Calculated properties

LaH2F (P6/mmm) by WC (remark: without LO-TO splitting) → highest optical phonon frequency at Γ 1148 cm^-1
HfSiC2 (Cm) by PET-MAD-S 1.6 (machine-learned potential) → formation energy -0.4 eV/atom
Ba2AgSb (Fm-3m), (110) in-plane biaxial strain of +0.5% by MACE-MPA-0 (machine-learned potential) → lowest zone-center optical phonon frequency (negative if imaginary) 56.49 cm^-1
B3BiAsSb (P3m1) by PBE → lowest zone-center optical phonon frequency (negative if imaginary) 71.21 cm^-1
ordered Mg0.5Zn0.5O (P3m1), -2% uniaxial deformation along [0001] by PBEsol → E_strain 1.672 meV per atom, axial stress under uniaxial loading (tensile positive) -1.861 GPa
TaSbO5 (I4mm) by PBE → CBM effective mass 0.84 m_e
Cd6SeTe5 (Cm) by PET-MAD-S 1.6 (machine-learned potential) → mean atomic volume 34 A^3/atom
SnGe (Imm2), -1.2% biaxial strain in the (100) plane by PBEsol → length of lattice vector a 4.361 angstrom, cell parameter along the b axis 4.272 angstrom, unit-cell edge length c 30.28 angstrom, crystallographic density Dx 5.633 g/cm³, mean distance to the closest neighbouring atom 2.598 angstrom, shortest bond length from Ge to its first coordination sphere 2.516 angstrom
SrScB4C4 (P4/m), -3% uniaxial strain along [110] by PET-OMat-S (machine-learned potential) → E_strain 13.29 meV per atom, axial stress under uniaxial loading (tensile positive) -13.29 GPa
Cs2ReCl6 (Fm-3m) by PBE → mean atomic volume 33 A^3/atom; vs experiment: volume 29.96 Å³/atom (diffraction)
HfZr2TiO8 (P2/m), (001) in-plane biaxial strain of +2% by PET-OMat-S (machine-learned potential) → mean atomic volume 13 A^3/atom
C15 ScAl2 (Fd-3m) by PET-OMAD-S (machine-learned potential) → longitudinal wave velocity of the polycrystalline aggregate 7.218 km s⁻¹, shear sound speed (polycrystalline) 4.423 km s⁻¹, θD from elastic constants 557.1 K
MnWSn (P6_3/mmc) by LDA → magnetization M 0.7 μ_B/atom
Mn4Ni3Pd (Im-3m), on the lattice of Mn4Zn3Pd by WC → magnetization M 0.0 μ_B/atom
Ir2Pd (I4/mmm) by PBE (remark: without LO-TO splitting) → highest optical phonon frequency at Γ 188 cm^-1
chalcopyrite ZnGeP2, +1.5% strain along the [001] axis, no transverse cell relaxation by PBEsol → lowest zone-center optical phonon frequency (negative if imaginary) 93.60 cm^-1, ε∞ (isotropic average) 12.39, isotropically averaged refractive index n(λ → ∞) 3.520; vs experiment: unstrained ZnGeP2 (chalcopyrite, I-42d): electronic permittivity 10.07, refractive index 3.1 (mid-infrared)